First-principles data

compound & symmetry & method & volume [Å³ per atom] & experiment \\
\hline
monoclinic C$_{8}$H$_{20}$Cl$_{4}$Se$_{2}$Sn & P2$_{1}$/c, No. 14 & PET-OMAD-S+D3(BJ) (machine-learned potential) & 11.1 & volume = 11.92 Å³/atom (120 K, diffraction) \\
hexagonal Cu$_{3}$Sn & P6$_{3}$/mmc, No. 194 & PET-MAD-S 1.6 (machine-learned potential) & 14.1 & Cu3Sn (Cmcm): volume = 14.29 Å³/atom (293 K, diffraction) \\